Computed values

| Compound | Symmetry | Case | Method | Remark | Result | experiment |
|---|---|---|---|---|---|---|
| tetragonal Hf2MoIn(001) slab | P4/mmm | - | DFT-r2SCAN | - | surface energy 1.52 J/m² | - |
| rhombohedral Bi2AsSe(01-15) slab | R-3m | - | r2SCAN+rVV10 | perhaps lowered by a distortion | surface energy 0.34 J/m² | - |
| orthorhombic ordered Mg0.5Zn0.5Se | Pmn21 | - | an optimally tuned hybrid (PBE-based) | - | tuned share of exact exchange at short range 41.6 %; spread of the Wannier function that it's tuned on 2.24 Å² | - |
| triclinic Fe17Ti11O42 | P1 | - | r2SCAN+U | - | computed least direct gap 0.94 eV | - |
| triclinic Sr15Cu8MgIr8O48 | P1 | - | DFT-r2SCAN | - | largest atomic moment 1.09 μB; magnetisation 0.00 T; lead of parallel spins over the best other order -32 meV per magnetic atom | - |
| orthorhombic Li3Sr2Sn5(130) slab | Ibam | - | DFT-r2SCAN | - | work function 3.01 eV | - |
| triclinic Bi3W2SbO12 | P1 | - | r2SCAN+U | - | shear modulus 45 GPa; Young's modulus 107 GPa | - |
| hexagonal Sc6FeSb2 | P-62m | - | DFT-r2SCAN | - | bulk modulus 75 GPa | - |
| orthorhombic Ca2PtO4 | Cmmm | - | DFT-HSE06 | - | volume 14.4 Å³ per atom | - |
| tetragonal inverse spinel Zn2GeO4 | - | - | DFT-r2SCAN | - | bulk modulus 187 GPa | Zn2GeO4 (R-3): bulk modulus = 117.8 GPa (powder, 295 K, synchrotron X-ray diffraction in a diamond anvil cell) |
| orthorhombic Mn11Sb8(010) slab | Pmn21 | - | RPBE | - | adsorption energy of N by RPBE -1.20 eV | - |
| Ca3Ag3Zn8 | Immm | (001) surface | r2SCAN+rVV10 | - | surface energy 1.19 J/m² | - |